When Pt4Zn3Ge3 (P2/m) is calculated with DFT (PBE), the lattice parameter along the a axis is 5.375 angstrom, the unit-cell parameter b is 4.241 angstrom, the c-axis lattice parameter is 7.461 angstrom, the calculated density is 11.66 g/cm^3, the average nearest-neighbor distance is 2.552 angstrom and the β (conventional cell) is 90.16 °.

We ran DFT (LDA) on NdGeSi (Imma) (-4.5% biaxial strain in the (001) plane) and found that its maximum atom-resolved spin moment is 3.233 μB.

When RuNiAl2 (P4/mmm) (+1.6% biaxial strain in the (001) plane, other dimensions held) is calculated with MACE-MPA-0 (machine-learned potential), the energy relative to the unstrained structure is 8.714 meV/atom and the mean in-plane normal stress in the tension-positive convention is 6.500 GPa.

We ran DFT (PBE) on Pb2GeSiO8 (C2/m) (remark: doubtful: the gap is so narrow that the bands may be crossed or inverted) and found that its computed minimum vertical band gap is 0.094 eV.

We ran PET-MAD-S 1.6 (machine-learned potential) on WMo2Si6 (C222) (remark: without LO-TO splitting) and found that its ω_max(Γ) is 417 cm^-1.

We ran rSCAN on GaAl2BN4 (Pm) and found that its mh* (harmonic average over directions) is 0.681 m0.

When AgInSTe (I2_12_12_1) is calculated with DFT (PBEsol), the lattice parameter along the a axis is 6.016 angstrom, the unit-cell parameter b is 6.192 angstrom, the c-axis lattice parameter is 12.04 angstrom, the calculated density is 5.661 g/cm^3, the average nearest-neighbor distance is 2.581 angstrom and the minimum first-shell distance around Ag is 2.519 angstrom.

When ordered Si0.5Sn0.5 (Fm-3m) (+0.75% (001) biaxial strain) is calculated with GFN1-xTB (tight binding), the atomic volume is 19.9 Å³/atom.

When a sheet of GaS (+2.4% biaxial strain in its plane) is calculated with DFT (r2SCAN) (remark: without LO-TO splitting), the ω_max(Γ) is 357 cm^-1.

We ran DFT (r2SCAN) on IrNi7Ge2Si6 (Pm) and found that its computed bandgap is 0.00 eV.

When Na2TaNbO6 (R-3) (-3% [0001] uniaxial strain) is calculated with DFT (LDA), the electron effective mass m* is 0.48 m0.

We ran SevenNet-0 (machine-learned potential) on GaAlBAs3 (P3m1) (+1.6% (0001) biaxial strain) and found that its atomic volume is 20.5 Å³/atom.

When TaTi2Se6 (C2/m) is calculated with r2SCAN+rVV10, the calculated density is 6.259 g/cm^3, the average nearest-neighbor distance is 2.554 angstrom, the lattice parameter along the a axis is 18.34 angstrom, the unit-cell parameter b is 3.527 angstrom, the c-axis lattice parameter is 6.155 angstrom and the β (conventional cell) is 90.06 °.

We ran MS2 on a two-dimensional crystal of Sb2SeTe2 and found that its mh* (harmonic average over directions) is 0.304 m0.

In the lab, SiPt (B31, Pnma) shows a band gap of 0 eV (a metal, no gap). When SiPt (I-4m2) is calculated with DFT (PBEsol), the computed bandgap is 0.00 eV.

We ran MACE-MPA-0 (machine-learned potential) on Ni2PCl (P-4m2) (+3% biaxial strain in the (001) plane, other dimensions held) and found that its lowest optical phonon frequency at Γ (imaginary shown as negative) is 88.43 cm^-1.

We ran PBE+D3(BJ) on HfMoS4 (P-6m2) and found that its atomic volume is 19.2 Å³/atom.

When NaCuO (I4/mmm) (-3% [100] uniaxial strain) is calculated with CHGNet 0.3.0+D3(BJ) (machine-learned potential), the energy relative to the unstrained structure is 1.835 meV/atom and the axial stress under uniaxial loading (tensile positive) is -1.343 GPa.

When SnSi4CGe4 (R3m) is calculated with DFT (PBE), the E_f is 0.35 eV/atom.

In the lab, unstrained NbS2Cl2 (C2/m) shows a band gap of 1.89 eV (single crystal, 298 K, indirect, optical absorption). When NbS2Cl2 (C2/m) (-3.6% uniaxial strain along [001]) is calculated with DFT (r2SCAN), the computed bandgap is 1.55 eV.

We ran DFT (PBE) on KInTe2 (I4/mcm) (+3% (110) biaxial strain) and found that its strain along the (110) plane normal is -1.526 %.

We ran DFT (PBE) on SnHfSi2O8 (Cmmm) and found that its computed minimum vertical band gap is 2.565 eV.

When RhCu2 (I4/mmm) is calculated with DFT (PBE), the density of states within about 0.2 eV of the Fermi energy is 1.068 states/eV per atom and the mean Fermi speed is 3.192 10⁵ m/s.

We ran PET-MAD-S 1.6 (machine-learned potential) on NbRuO4 (Cmmm) (+0.5% (010) biaxial strain) and found that its energy relative to the unstrained structure is 1.064 meV/atom and its mean in-plane normal stress in the tension-positive convention is 2.961 GPa.

When Ga4AlP2Sb3 (R3m) is calculated with DFT (PBE), the computed bandgap is 0.00 eV.

In the lab, AuZn (Pm-3m) shows a volume of 15.58 Å³/atom (diffraction). When β′-AuZn is calculated with SevenNet-l3i5 (machine-learned potential), the atomic volume is 16.3 Å³/atom.

When ThRu3Si2 (P6/mmm) is calculated with PET-OMat-S (machine-learned potential), the atomic volume is 16.6 Å³/atom.

Measurements on Sr2CaWO6 (P21/c) at ambient pressure find a volume of 13.84 Å³/atom (293 K, diffraction). We ran DFT (PBEsol) on cubic Sr2CaWO6 (under 6 GPa pressure) and found that its atomic volume is 13.3 Å³/atom.

We ran MACE-MPA-0 (machine-learned potential) on CrNiAs (P-62m) (-3.6% equibiaxial strain in (0001), other strain components zero) and found that its energy relative to the unstrained structure is 34.27 meV/atom and its mean in-plane normal stress in the tension-positive convention is -12.25 GPa.

When InGaTeSe (P2/m) (-1.6% [001] uniaxial strain) is calculated with DFT (r2SCAN), the computed bandgap is 0.00 eV.

We ran WC on ordered Mo0.5W0.5N (P-6m2) (P-6m2 atomic arrangement with 25% mixed pairs) and found that its computed bandgap is 0.00 eV.

When MgF2 (P42/mnm) is measured, the band gap is 12.2 eV. When fluorite MgF2 (Fm-3m) is calculated with PBE0@PBE (remark: doubtful: the differences between the cells may be largely numerical noise or rounding), the computed bandgap is 9.19 eV.